VTaNa2O6 (R3) by r²SCAN → volume 11 Å³ per atom
Pt3LiB (P-62m) by r²SCAN → volume 14 Å³ per atom [measured: volume 13.63 Å³/atom (diffraction)]
CaP4 (P21/c) by r²SCAN → volume 23 Å³ per atom
Pb2GaNa (C222_1) by r²SCAN+rVV10 → volume 29 Å³ per atom